DFT results

With r2SCAN, we obtain for Mg2PdCu (P4/mmm, #123) a wavelength (dip in reflectance) of 530 nm and a reflectance (dip in reflectance) of 60 %. Calculations on SnSbSe3 (P21/m, #11) with r2SCAN+rVV10 yield a volume of 26.7 Å³ per atom. With r2SCAN+rVV10, we obtain for Cs4Ca3InCl12 (Im-3m, #229) a volume of 31.2 Å³ per atom. With HSE06, we obtain for NaGaSiS4 (Cmcm, #63) a computed least direct gap of 3.01 eV and a computed band gap with spin-orbit coupling of 2.97 eV. Calculations on C4H7NO4 (P21, #4) with r2SCAN+rVV10 yield an electrons per atom (filled shells, C 2p) of 2.4, a band centre from the valence band top (filled shells, C 2p) of -5.25 eV, an electrons per atom (filled shells, H 1s) of 0.6, a band centre from the valence band top (filled shells, H 1s) of -6.05 eV, an electrons per atom (filled shells, O 2p) of 4.7 and a band centre from the valence band top (filled shells, O 2p) of -3.10 eV. Calculations on CrB2 (P63/mmc, #194) with r2SCAN yield a log moment slope with log volume of 10.9 and a hydrostatic bulk modulus of 284 GPa. Experiment gives CrB2 (P6/mmm) a bulk modulus of 230 GPa (powder, high-pressure X-ray diffraction). With r2SCAN, we obtain for BaPa2F11 (Ibam, #72) a nearest neighbours (Pa–F) of 2.14 Å and a nearest neighbours (Ba–F) of 2.67 Å. With r2SCAN, we obtain for WNiIr (Imm2) a permittivity at 633 nm (ε1) of 6.3 and a permittivity at 633 nm (ε2) of 36.